Computed values

Ga3PAs2 [Imm2] / DFT (LDA) / polycrystalline shear wave velocity: 3.107 km/s / elastic Debye temperature θD: 370.6 K
Mg2HgS2Se [Cm] / DFT (LDA) / polycrystalline shear wave velocity: 1.919 km/s / elastic Debye temperature θD: 224.1 K
zincite (ZnO) / rev-vdW-DF2 / polycrystalline shear wave velocity: 2.695 km/s / elastic Debye temperature θD: 393.4 K [measured: transverse speed of sound = 2.73 km/s (303 K), Debye temperature = 416 K (wurtzite, calorimetric, low-temperature limit)]
B3N2As [Cm] / GFN1-xTB (tight binding) / polycrystalline shear wave velocity: 4.785 km/s / elastic Debye temperature θD: 730.1 K
dhcp Al / DFT-r2SCAN / polycrystalline shear wave velocity: 3.740 km/s / elastic Debye temperature θD: 495.2 K [measured: Al (Fm-3m): transverse speed of sound = 3.1 km/s (torsion wave in bar); Al (fcc, Fm-3m): Debye temperature = 428 K]
YScInN3 [Cmmm] / SevenNet-0+D3(BJ) (machine-learned potential) / polycrystalline shear wave velocity: 3.814 km/s / elastic Debye temperature θD: 539.5 K
HfNbAlC [P-6m2] / SevenNet-l3i5 (machine-learned potential) / polycrystalline shear wave velocity: 2.868 km/s / elastic Debye temperature θD: 379.7 K
CsAlSiO4 [Pnc2] / SevenNet-l3i5 (machine-learned potential) / polycrystalline shear wave velocity: 2.926 km/s / elastic Debye temperature θD: 376.3 K
SrBaMg4Sb4 [P2/m] / DFT-PBEsol / polycrystalline shear wave velocity: 2.450 km/s / elastic Debye temperature θD: 258.2 K
Rh [Fm-3m] / DFT-PBEsol / polycrystalline shear wave velocity: 3.720 km/s / elastic Debye temperature θD: 516.5 K [measured: transverse speed of sound = 3.64 km/s, Debye temperature = 512 K (compiled low-temperature limit)]
ScNbO4 [Cmmm] / DFT-PBE / polycrystalline shear wave velocity: 4.425 km/s / elastic Debye temperature θD: 639.4 K
SiGe [Pmma] / DFT (LDA) / polycrystalline shear wave velocity: 3.775 km/s / elastic Debye temperature θD: 449.3 K
Tl2AuCuO2 [C2/m] / PBE+U+D4 (remark: doubtful: it relaxed to a cell whose proportions differ from the given one's by over 8%) / polycrystalline shear wave velocity: 0.777 km/s / elastic Debye temperature θD: 94.17 K
BAlAsSb [P3m1] / DFT-PBE / polycrystalline shear wave velocity: 3.393 km/s / elastic Debye temperature θD: 404.7 K
2H-AlN / rev-vdW-DF2 / polycrystalline shear wave velocity: 6.165 km/s / elastic Debye temperature θD: 928.4 K [measured: transverse speed of sound = 6.27 km/s (ceramic, density 3.23 g/cm3), Debye temperature = 962 K (wurtzite, for T < 300 K)]
SrSnSe2 [Imma] / PET-MAD-S 1.6 (machine-learned potential) / polycrystalline shear wave velocity: 2.346 km/s / elastic Debye temperature θD: 251.8 K
ZrTi3Si4 [Pmc2_1], Pmc21 ordered phase, 40% dissimilar pairs / SevenNet-l3i5 (machine-learned potential) / polycrystalline shear wave velocity: 4.182 km/s / elastic Debye temperature θD: 553.2 K
Al3P2As [I-4m2] / vdW-DF2 / polycrystalline shear wave velocity: 4.133 km/s / elastic Debye temperature θD: 478.4 K
Al2NP [P-4m2] / DFT-PBE / polycrystalline shear wave velocity: 4.827 km/s / elastic Debye temperature θD: 649.6 K
δ′-NbN [P6_3/mmc] / rev-vdW-DF2 / polycrystalline shear wave velocity: 4.791 km/s / elastic Debye temperature θD: 712.8 K [measured: NbN (hexagonal epsilon-NbN, P63/mmc): transverse speed of sound = 4.91 km/s (ceramic, 300 K, ultrasonic interferometry), Debye temperature = 738 K (ceramic, 300 K, from elastic constants, ultrasonic interferometry)]
CoCu [Imma] / MEAM (force field) / polycrystalline shear wave velocity: 2.846 km/s / elastic Debye temperature θD: 419.0 K
In2Al2P3Sb [Pm] / r²SCAN+rVV10 / polycrystalline shear wave velocity: 2.930 km/s / elastic Debye temperature θD: 333.0 K
Al2SbAs [P-4m2] / DFT (LDA) / polycrystalline shear wave velocity: 2.941 km/s / elastic Debye temperature θD: 330.5 K
ScInN2 [P3m1] / PET-OMat-S+D3(BJ) (machine-learned potential) / polycrystalline shear wave velocity: 4.152 km/s / elastic Debye temperature θD: 599.8 K
LuHf2Zr [Pmm2] / DFT-r2SCAN / polycrystalline shear wave velocity: 2.287 km/s / elastic Debye temperature θD: 262.3 K
PtPdSi [P-43m] / PET-OMat-S (machine-learned potential) / polycrystalline shear wave velocity: 1.629 km/s / elastic Debye temperature θD: 219.7 K
Sc3InGa2N6 [C2/c] / PET-OMAD-S (machine-learned potential) / polycrystalline shear wave velocity: 4.307 km/s / elastic Debye temperature θD: 644.6 K
HfGeO4 [Cmmm] / DFT (LDA) / polycrystalline shear wave velocity: 3.751 km/s / elastic Debye temperature θD: 564.1 K
Cu3Sn [P6_3/mmc] / r²SCAN+D3(BJ) / polycrystalline shear wave velocity: 2.349 km/s / elastic Debye temperature θD: 327.6 K
Si [Ia-3] / GFN1-xTB (tight binding) / polycrystalline shear wave velocity: 4.262 km/s / elastic Debye temperature θD: 517.7 K [measured: Debye temperature = 517 K (polycrystal, calorimetric, low-temperature heat capacity); Si (Fd-3m): transverse speed of sound = 5.34 km/s]